BaMnPSb (I4/mmm) | PBE | max. atomic spin moment ms: 3.884 μB
Bi1 Fe1 O6 Sc2 (No. 8) | PBEsol | max. atomic spin moment ms: 3.831 μB
Fe2 Li2 O6 Se1 (No. 12) | r²SCAN | max. atomic spin moment ms: 4.050 μB
WReSe2Te2 (P-6m2) | PBE+D3(BJ) (remark: doubtful) | max. atomic spin moment ms: 0.002 μB
Mg2 Mn2 Se1 Te3 (No. 156) | PBE (remark: not the ground state) | max. atomic spin moment ms: 4.288 μB
B6 Co1 Lu2 Ni2 (No. 65) | PBE | max. atomic spin moment ms: 0.000 μB
F6 Mn2 O1 Zn2 (No. 227) | r²SCAN | max. atomic spin moment ms: 4.580 μB
Hf1 Mn2 O6 Ti1 (No. 146), biaxial ε∥ = +1%, (0001) plane | PBEsol | max. atomic spin moment ms: 4.540 μB
dichromium pentafluoride (Cr2F5) (No. 15), under uniaxial strain of -2.25% in the [010] direction | HSEsol | max. atomic spin moment ms: 3.748 μB; vs measured: Cr2F5 (C2/c): ordered moment 3.59 μB (for Cr, the larger of two sites', assigned to Cr²⁺, at 2 K, by neutron diffraction, on a powder)
Al1 Cr1 Hf1 (No. 6) | PBE | max. atomic spin moment ms: 1.850 μB
CoNb2O6 (P42/mnm) | PBE | max. atomic spin moment ms: 2.671 μB
Cd1 Co1 F4 (No. 65), FM ordering | HSE03 | max. atomic spin moment ms: 2.782 μB